According to r2SCAN+rVV10, from the elastic constants, Rb2Al2Sb3 (rubidium aluminum antimonide) (C2/m, no. 12) has a longitudinal elastic wave velocity of the polycrystalline aggregate of 3.22 km s⁻¹, a polycrystalline transverse sound velocity of 1.75 km s⁻¹ and a Debye characteristic temperature from elastic data of 177 K.

At the r2SCAN+U level, Al2MoO6 (aluminum molybdenum oxide) (Pbcn, no. 60) shows a modulus of rigidity of 123 GPa and an elastic modulus (E) of 314 GPa.

At the r²SCAN level, Li2SrPbO4 (lithium strontium lead oxide) (I-42m, no. 121) shows a compression modulus of 76 GPa.

According to r2SCAN+rVV10, ZrTeS (P3m1, no. 156) has a compression modulus of 31 GPa.

According to a learned potential, on slabs that it relaxed and DFT didn't, nickel stannate (R-3, no. 148) has an area-weighted surface energy of the Wulff shape (MLIP-relaxed slabs, no DFT relaxation) of 1.52 J/m², a percentage area of the dominant form in the equilibrium habit, from slabs optimised with a machine-learned interatomic potential and not DFT of 24 %, a flatness of the equilibrium crystal shape from slabs relaxed with a machine-learning potential rather than DFT of 1.59, an elongation of the Wulff construction from slabs optimized with a machine learning interatomic potential but not with DFT of 1 and a sphericity Ψ of the Wulff construction from slabs optimized with a machine-learned interatomic potential and not with DFT of 0.93.

According to r2SCAN+rVV10, Cu2MoO4 (Fddd) has a theoretical density of 4.91 g cm⁻³, a decomposition energy (negative if stable) of 87 meV per atom and a cohesive energy per atom of 5.03 eV/atom.

At the r²SCAN level, CaAl4 (I4/mmm) shows a magnetic moment of 0.00 μB/atom.

At the HSE06 level, wurtzite ZnO (P63mc) shows a calculated Eg^dir of 2.53 eV. Measurements on ZnO (P63mc) find a band gap of 3.34 eV.

According to r²SCAN, Ti3VN4 (titanium vanadium nitride) (Pm-3m, no. 221) has a cell volume per atom of 9.4 Å³/atom.

At the r2SCAN+rVV10 level, BeSiSb2 (P-4m2, no. 115) shows a magnetic moment of 0.00 μB/atom.

According to a learned potential, on slabs that it relaxed and DFT didn't, Bi4HgSe7 (bismuth mercury selenide) (C2/m, no. 12) has an area-weighted surface energy of the Wulff shape (MLIP-relaxed slabs, no DFT relaxation) of 0.37 J/m², a percentage area of the dominant form in the equilibrium habit, from slabs optimised with a machine-learned interatomic potential and not DFT of 25 %, a flatness of the equilibrium crystal shape from slabs relaxed with a machine-learning potential rather than DFT of 1.25, an elongation of the Wulff construction from slabs optimized with a machine learning interatomic potential but not with DFT of 1.085 and a sphericity Ψ of the Wulff construction from slabs optimized with a machine-learned interatomic potential and not with DFT of 0.92.

At the r2SCAN, without spin-orbit coupling, over all directions level, B3 beryllium telluride shows an electron effective mass of 0.38 m_e.

According to r²SCAN, HfTa3C4 (hafnium tantalum carbide) (Pm-3m, no. 221) has a modulus of rigidity of 229 GPa and an elastic modulus (E) of 553 GPa.

According to r²SCAN, the (100) facet of garnet-type La3Lu2Ga3O12 has a surface energy σ of 1.40 J/m².

At the r2SCAN+rVV10 level, tetragonal copper(I) sulfide shows a cell volume per atom of 14.3 Å³/atom. Measurements on it find a volume of 15.02 Å³/atom (diffraction).

At the HSEsol level, CaMg3Zn12Te16 (calcium magnesium zinc telluride) (I-4m2, no. 119) shows a magnetic moment of 0.00 μB/atom.